Calculated properties

| crystal | symmetry | case | method | remark | result | experimental value |
|---|---|---|---|---|---|---|
| Hf4Au4InGa3 | P-43m | at 3 GPa | r2SCAN | - | min. optical phonon freq. at Γ (imag. as negative) 84.25 cm⁻¹ | - |
| Sn4ZnPbS2Te4 | Cm | - | r2SCAN | - | calculated E_g^dir 0.973 eV | - |
| GaAlAsSb | Pmm2 | - | PBEsol | - | volume 25.8 Å³ per atom | - |
| MgSnBr6 | R-3 | -1.5% biaxial strain in the (0001) plane | PBEsol | doubtful | ε(0) 11.9 | - |
| CaPbC4N4S4 | C2 | - | PBEsol | - | Θ_D (elastic) 283.4 K | - |
| BaRu2GeP | I4mm | - | HSE06 | without LO-TO splitting | highest Γ-point phonon frequency 378 cm⁻¹ | - |
| TaPd2Al | P4/mmm | - | LDA | without LO-TO splitting | highest Γ-point phonon frequency 308 cm⁻¹ | - |
| AgCu3Al4 | Cmmm | - | r2SCAN | doubtful: the result may have an error that comes from the set-up or the analysis | mean Ag-site bond distance (CN = 8) 2.799 Å | - |
| Heusler MnNi2Sb | - | - | HSE06 | - | volume 13.9 Å³ per atom | volume = 13.50 Å³/atom (diffraction) |
| Hg3STe2 | C2 | - | r2SCAN | - | volume 30.8 Å³ per atom | - |
| MoVS2Se2 | P-6m2 | - | HSE06+D3(BJ) | - | formation enthalpy -0.94 eV/atom | - |
| Ba3Mg2Cu2As4 | P-3m1 | - | r2SCAN | - | harmonic average of the effective mass of holes over crystal directions 0.168 m_0 | - |